Task: estimate the r²SCAN result for Mn2Ga5 in P4/mbm (remark: the magnetic order is undecided).
Answer: largest local moment 2.87 Bohr magnetons, magnetisation μ0M 0.58 T, modulus of the electron spin polarization P(EF) 27 % and lowest energy among non-FM spin configurations, referenced to FM 1 meV per magnetic atom
Measurements on it find an ordered moment of 1.777 μB (for Mn, neutron diffraction) and a saturation moment per atom of 0.3871 μB (magnetisation measurement).